{"formula": "AlBN2", "sg": "P-3m1, trigonal", "xc": "PBE+D3(BJ)", "calculated smallest direct gap [eV]": 2.161}
{"formula": "anatase-type ZrO2", "sg": "I4_1/amd, tetragonal", "xc": "HSE", "calculated smallest direct gap [eV]": 5.750, "experiment": "ZrO2 (monoclinic, P21/c): smallest direct gap 5.3 eV (electron energy loss spectroscopy)"}
{"formula": "ZnSnO3", "sg": "Pnma, orthorhombic", "xc": "r²SCAN", "calculated smallest direct gap [eV]": 2.039, "experiment": "ZnSnO3 (R-3): optical gap 3.7 eV (at an unstated temperature, by optical absorption)"}
{"formula": "Mg2OsH6", "sg": "Fm-3m", "xc": "HSE06@PBE", "calculated smallest direct gap [eV]": 4.590}
{"formula": "HfSiC2", "sg": "R3m, rhombohedral", "xc": "GW (G0W0@PBE)", "calculated smallest direct gap [eV]": 1.697}
{"formula": "Ge3Si3N8", "sg": "Cc, monoclinic", "xc": "HSE06@PBE", "calculated smallest direct gap [eV]": 4.897}
{"formula": "WSSe", "sg": "R3m, rhombohedral", "case": "biaxially strained by +1.5% in the (0001) plane, cell otherwise fixed", "xc": "GGA-PBE", "calculated smallest direct gap [eV]": 1.635, "experiment": "WSSe (alloy, P63/mmc): optical gap 1.77 eV (1 layer, micro-photoluminescence peak)"}
{"formula": "In3GaAl2Sb6", "sg": "Cm, monoclinic", "case": "(100)-plane biaxial strain: -0.8%", "xc": "GGA-PBEsol", "remark": "doubtful: the gap is so narrow that the bands may be crossed or inverted", "calculated smallest direct gap [eV]": 0.118}